Simulation summary

Compound; Space group; System; Functional; Remark; Result; experiment
Mg₃Zn₄O₇; R3m; +3% (0001) biaxial strain; r2SCAN meta-GGA; -; "energy relative to the unstrained cell 16.95 meV/atom; mean in-plane stress, positive in tension 7.460 GPa"; -
MgSc₂SiN₄; I-42m; -; r2SCAN meta-GGA; -; "lattice constant a 4.741 Å; lattice constant c 8.949 Å; density 3.274 g/cm³; mean distance to the nearest neighbour 1.898 Å"; -
rock-salt CaO; Fm-3m; -1.6% uniaxial strain along [110]; DFT (PBEsol); without LO-TO splitting; highest zone-center phonon 292 cm-1; unstrained CaO (Fm-3m): highest zone-centre phonon 311 cm⁻¹
B2 PdCu; -; -; HISS; -; "density of states within about 0.2 eV of the Fermi level 0.177 states/eV per atom; mean Fermi velocity 11.11 10⁵ m/s"; -
AlIn₃N₄; P-43m; -; SCAN+rVV10; -; volume 14.0 Å³/atom; -
K₂CuIrH₆; P-3m1; +1% (0001) biaxial strain, out-of-plane dimension fixed; DD-r2SCANH; -; calculated band gap 4.53 eV; -
beta-yttrium pyrosilicate; -; +2% (001) biaxial strain, out-of-plane dimension fixed; r2SCAN meta-GGA; -; calculated band gap 5.20 eV; -
PdCu₂; C2/m; -; WC; -; density of states within about 0.2 eV of the Fermi level 0.346 states/eV per atom; -
BaAl₄Ge₂Si; P4/mmm; -; r2SCAN meta-GGA; -; resistivity at 300 K 25.8 μΩ cm; -
BaF2; P63/mmc; -; PET-MAD-S 1.6 (machine-learned potential); -; volume 16.9 Å³/atom; BaF2 (Fm-3m): volume 19.86 Å³/atom (diffraction)
Si₂SnGe; Cc; +1% axial strain in the [001] direction; MS-PBEl; -; "energy relative to the unstrained cell 0.903 meV/atom; uniaxial stress, positive in tension 1.344 GPa"; -
Ta₂GaC MAX phase; -; +2.4% (0001) biaxial strain, out-of-plane dimension fixed; r2SCAN meta-GGA; -; lowest optical phonon at the zone centre (negative if imaginary) 59.38 cm⁻¹; -